Calculated properties

According to DFT (PBEsol), Cs₂OsO₂Cl₄ (No. 12) has a volume per atom of 26.4 Å^3/atom. At the HSE06+D3 level, ZrSSe (P21/m) shows a volume per atom of 24.7 Å^3/atom. At the DFT-LDA level, CsPbCO₃F (No. 187) (+1.5% isotropic strain within the (0001) plane) shows a volume per atom of 17.1 Å^3/atom. Measurements on unstrained CsPbCO3F (P-6m2) find a volume of 18.35 Å³/atom (293 K, diffraction). At the DFT (PBEsol) level, Si₅CGe₄ (No. 119) (at 6 GPa) shows a volume per atom of 17.6 Å^3/atom.